## tetragonal KLiTe (space group P4/nmm, #129)
r2SCAN results
phonon thermal conductivity κ$_{ph}$ in the direction where it is highest, from the Boltzmann equation with r2SCAN at 300 K: 2.81 W/m-K
phonon MFP at 50% of cumulative κ$_{L}$ at 300 K from the Boltzmann transport equation with r2SCAN: 17.3 nm
κ$_{L}$ (avg., isotopically pure, 300 K, r2SCAN-BTE): 2.44 W/m-K
r2SCAN BTE 4ph share of heat-carrying phonon scattering at T = 300 K: 17 %
BTE-calculated LTC along the a axis at 300 K using r2SCAN: 2.81 W/m-K
r2SCAN lattice thermal conductivity κ$_{L}$ in the b direction at 300 K from the phonon Boltzmann equation: 2.81 W/m-K

## rhombohedral Ca$_{2}$BiCl (space group R-3m, #166)
r2SCAN results
r2SCAN electronic dielectric constant: 6.64

## rocksalt ThAs
PBEsol, at 300 K with vibrations results
atomic volume at 300 K with phonon contributions (PBEsol): 26.43 Å³/atom
experiment: volume = 26.62 Å³/atom (diffraction)

## cubic Cs$_{2}$LiTlF$_{6}$ (space group Fm-3m, #225)
r2SCAN, of the electrons alone, at long wavelengths results
index of refraction: 1.580
birefringence Δn: 0.000

## cubic Au$_{2}$HfAl (space group Fm-3m, #225)
PBEsol results
pressure coefficient dν/dP of the highest optical mode at Γ: 3.43 cm⁻¹ per GPa
Grüneisen parameter γ of the highest Γ-point mode: 2.76
pressure slope dν/dP of the highest-wavenumber Raman band: 1.37 cm⁻¹ per GPa
lowest Grüneisen coefficient of Brillouin-zone-centre vibrations with frequencies exceeding 50 cm⁻¹: 2.58
bulk modulus K under hydrostatic loading: 159 GPa
highest zone-centre vibrational wavenumber excluding the longitudinal-optical (LO) shift: 197 1/cm

## powellite (CaMoO$_{4}$)
r2SCAN results
total magnetic moment per atom: 0.0 μ_B/atom

## trigonal Rb$_{2}$GeF$_{6}$
r2SCAN, of the electrons alone, at long wavelengths results
index of refraction: 1.439
birefringence Δn: 0.015
experiment: Rb2GeF6 (phase not stated): refractive index = 1.3961 (at 589 nm, middle principal value)

## orthorhombic K$_{2}$CuTaSe$_{4}$ (space group Fddd, #70)
r2SCAN+rVV10 results
maximum n⁷p²/(ρv) for Brillouin scattering: 1345.8 10⁻⁹ m² s/kg
pressure coefficient of the mean refractive index: 56.86 10⁻³ per GPa
largest stress-optical coefficient: 21.5 per TPa
maximum acousto-optical figure of merit n⁶p²/(ρv³) for longitudinal sound waves: 132.37 10⁻¹⁵ s³/kg

## rhombohedral KScO$_{2}$ (space group R-3m, #166)
HSE06 results
calculated smallest direct band-gap energy E$_{g}$,dir: 5.89 eV

## rhombohedral KInO$_{2}$ (space group R-3m, #166)
r2SCAN results
m$_{e}$*: 0.33 m_0

## Ca2SbH2 (space group I4/mmm)
r2SCAN results
average volume per atom: 19 Å³/atom

## LiZnSb (space group F-43m), temperature: 300
Boltzmann equation in PET-MAD (on a structure that the potential relaxed and DFT didn't) results
average lattice thermal conductivity at 300 K from the Boltzmann transport equation with a machine-learned potential: 6.60 W/m-K
MLIP-BTE lattice thermal conductivity κ$_{L}$ in the best-conducting direction at 300 K: 6.60 W/m-K
smallest principal value of the MLIP-based BTE lattice thermal conductivity tensor at 300 K: 6.60 W/m-K
κ$_{L}$ anisotropy (max/min) at 300 K from the phonon BTE with an ML potential: 1.00
mean phonon thermal conductivity κ$_{ph}$ at 300 K for isotopically pure material (Boltzmann transport, machine-learned force field): 6.70 W/m-K
average phonon broadening relative to mode frequency at 300 K from the BTE with a machine-learning force field: 1.4 %

## rhombohedral NaSbSe$_{2}$ (space group R-3m, #166)
r2SCAN+rVV10 results
m$_{e}$*: 0.21 m_0

## cubic CaPtSi (space group P2$_{1}$3, #198)
r2SCAN results
total magnetic moment per atom: 0.0 μ_B/atom

## cubic RbPbBr3 (space group Pm-3m)
r2SCAN+rVV10 results
average volume per atom: 40 Å³/atom

## cubic Ba$_{2}$AlNbO$_{6}$ (space group Fm-3m, #225)
r2SCAN results
highest zone-centre vibrational wavenumber excluding the longitudinal-optical (LO) shift: 761 1/cm
phonon frequency ω of the strongest Raman-active mode with 120 < ω < 400 cm⁻¹: 140 1/cm
scattering efficiency S of the strongest band at Raman shifts from 120 to 400 cm⁻¹: 43.3 10⁻⁹ per cm and steradian
combined scattering efficiency of all Raman peaks from 120 to 400 cm⁻¹ (longitudinal optical phonons omitted): 43.3 10⁻⁹ per cm and steradian
area of the dominant Raman band in the 120–400 cm⁻¹ window normalised to the whole-spectrum area: 7 %

## Ba2BiCl (space group R-3m), gap: own, wavelength: 2000, thickness: 500
r2SCAN+rVV10 with independent particles and r2SCAN+rVV10's gap, where absorption reaches 1 per μm results
remark: by direct transitions alone, 0.16 eV above the indirect gap
photon energy at which the absorption coefficient reaches 1 μm⁻¹: 1.10 eV

## trigonal NaAgCdSe$_{2}$ (space group P3m1, #156), gap: HSE06, wavelength: 589, thickness: 500
r2SCAN with independent particles and HSE06's gap, where absorption reaches 1 per μm results
photon energy at which the absorption coefficient reaches 1 μm⁻¹: 0.77 eV

## cubic K$_{3}$CoF$_{6}$ (space group Fm-3m, #225), gap: own, wavelength: 589, thickness: 500
r2SCAN with independent particles and r2SCAN's gap, where absorption reaches 1 per μm results
photon energy at which the absorption coefficient reaches 1 μm⁻¹: 5.57 eV

## rhombohedral NaLuO$_{2}$ (space group R-3m, #166)
r2SCAN results
E$_{f}$: -3.1 eV per atom

## cubic CaZrF$_{6}$
r2SCAN results
calculated smallest direct band-gap energy E$_{g}$,dir: 7.70 eV

## tetragonal FeAs$_{2}$ (space group I4/mcm, #140), spin-restricted
r2SCAN results
E$_{f}$: 0.3 eV per atom
experiment: FeAs2 (orthorhombic, Pnnm): formation enthalpy = -44 kJ/mol, or -0.152 eV/atom

## rhombohedral Sr$_{2}$BiCl (space group R-3m, #166)
r2SCAN+rVV10 results
D$_{calc}$: 5.03 g/cm^3
signed distance to the hull of all other phases (positive above): 135 meV per atom
cohesive energy: 3.66 eV per atom

## monoclinic AgMg$_{2}$InS$_{4}$ (space group Cm, #8)
strained cells' levels (r2SCAN, without spin-orbit coupling) results
valence-band deformation potential: 0.8 eV

## cubic ZnTe (space group F-43m, #216)
r2SCAN results
ion-clamped dielectric constant: 7.83
experiment: electronic permittivity = 7.3 (zincblende)

## α-Na$_{2}$CO$_{3}$
HSE06, of the electrons alone, at long wavelengths results
birefringence Δn: 0.127
index of refraction: 1.461
experiment: Na2CO3 (phase not stated): refractive index = 1.535 (at 589 nm, anisotropic crystal)

## cubic Mg$_{3}$CdS$_{4}$ (space group P-43m, #215)
strained cells' levels (r2SCAN, without spin-orbit coupling) results
valence-band deformation potential: 1.5 eV

## cubic LiGeB (space group F-43m, #216), temperature: 300
r2SCAN results
phonon thermal conductivity κ$_{ph}$ in the direction where it is highest, from the Boltzmann equation with r2SCAN at 300 K: 43.58 W/m-K
lattice thermal conductivity along the least conductive direction at 300 K (BTE, r2SCAN): 43.58 W/m-K
r2SCAN Boltzmann-transport lattice thermal conductivity anisotropy (highest/lowest direction) at 300 K: 1.00
κ$_{L}$ (avg., isotopically pure, 300 K, r2SCAN-BTE): 51.00 W/m-K
average relative linewidth ⟨Γ/ω⟩ at 300 K from the r2SCAN phonon Boltzmann equation: 1.1 %
phonon MFP at 50% of cumulative κ$_{L}$ at 300 K from the Boltzmann transport equation with r2SCAN: 198.1 nm

## hexagonal KGaGe (space group P6$_{3}$/mmc, #194), element: K
r2SCAN+rVV10, harmonic results
min. optical phonon freq. at Γ (DFT-r2SCAN, neg. if imag.): 44 1/cm
frequency of the top phonon branch at Γ at the r2SCAN level, ignoring LO-TO splitting: 277 1/cm
lowest wavenumber of the cell-doubling phonons calculated with r2SCAN (negative if imaginary): 29 1/cm
frequency of the most unstable phonon mode from r2SCAN (negative, or 0 if all modes are stable): 0 1/cm
r²SCAN maximum phonon frequency ω$_{max}$: 288 1/cm
mean vibrational frequency from the r²SCAN functional: 138 1/cm

## LaAgCdP2 (space group P3m1)
r2SCAN results
ε$_{s}$: 25

## hexagonal Hf$_{2}$TlC (space group P6$_{3}$/mmc, #194)
PBEsol results
phonon-limited (1/ρ)(dρ/dT) at T = 300 K: 0.38 % per K

## scheelite ZrGeO$_{4}$
r2SCAN, averaged at 300 K results
average effective mass of holes: 3.27 m_0